Simulation summary

TaWMo₂P₄ in Fmm2 by vdW-DF2 => mean atomic volume 16.1 Å³ per atom
NbGaN₂ in P3m1 by MS-PBEl => mean atomic volume 12.5 Å³ per atom
IrAlS in Pmn2₁ by GGA-PBEsol => mean atomic volume 15.9 Å³ per atom
CsSrAlI₆ in P312 by PET-OMAD-S (machine-learned potential) => mean atomic volume 48.6 Å³ per atom
chalcopyrite ZnSnAs2 in I-42d by r²SCAN => mean atomic volume 25.3 Å³ per atom; vs observed: volume 25.04 Å³/atom (diffraction)
Ge₃Bi₂S₆ in R3m by rVV10 => mean atomic volume 24.3 Å³ per atom
Ta₃W₂Mo in Cmmm by GGA-PBEsol => mean atomic volume 16.5 Å³ per atom
chalcopyrite-type ZGP, -1% (110) biaxial strain by HSEsol+SOC => mean atomic volume 19.3 Å³ per atom; vs observed: unstrained ZnGeP2 (I-42d): volume 20.05 Å³/atom (diffraction)